Crystal; Symmetry; Case; Functional; Resistivity at 300 K [μΩ cm]; experiment
TiMoC; I41md; -; DFT-PBEsol; 74.0; -
fcc Cu; -; -2.25% biaxial strain in the (001) plane; DFT-PBEsol; 1.6; unstrained Cu (fcc, Fm-3m): resistivity 1.7 μΩ cm (293 K)
VMoC; P3m1; -; DFT (r2SCAN); 12.6; -
rock salt TiC; -; -; DFT (r2SCAN); 11.8; resistivity 61 μΩ cm
PdPtSn2; P-3m1; -; DFT-PBEsol; 8.7; -
hcp Mg; -; at 8 GPa; DFT-PBEsol; 2.9; Mg (P63/mmc) at ambient pressure: resistivity 4.5 μΩ cm (298 K, 99.8% Mg)
α-Ca; -; -1% biaxial strain in the (111) plane; DFT (r2SCAN); 6.1; unstrained Ca (Fm-3m): resistivity 3.42 μΩ cm (298 K)
omega-phase Ti; -; at 4 GPa; DFT (r2SCAN); 52.9; Ti (α hcp, P63/mmc) at ambient pressure: resistivity 42 μΩ cm
CsCl-type RuSi; Pm-3m; -; DFT-PBEsol; 4.4; -
HfZr2TiN4; P4/mmm; -; DFT-PBEsol; 17.0; -
B2 MgAg; Pm-3m; at 15 GPa; DFT (r2SCAN); 2.5; MgAg (Pm-3m) at ambient pressure: resistivity 4.873 μΩ cm
Ag; Fm-3m; -1.5% biaxial strain in the (001) plane; DFT (r2SCAN); 1.7; unstrained Ag (Fm-3m): resistivity 1.59 μΩ cm (bulk)
WNbGeSi3; P4mm; -; DFT (r2SCAN); 17.8; -
rock-salt ScSb; Fm-3m; -; DFT (r2SCAN); 16.6; -
AlB2-type ZrB2; -; +1% biaxial strain in the (10-10) plane, other dimensions held; DFT (r2SCAN); 5.6; unstrained ZrB2 (AlB2 type, P6/mmm): resistivity 9.2 μΩ cm (293 K)
AlB2-type YB2; -; +1% uniaxial strain along [11-20]; DFT (r2SCAN); 15.1; unstrained YB2 (P6/mmm): resistivity 39 μΩ cm (300 K)
AuCu3-type ScIn3; Pm-3m; -; DFT-PBEsol; 14.8; -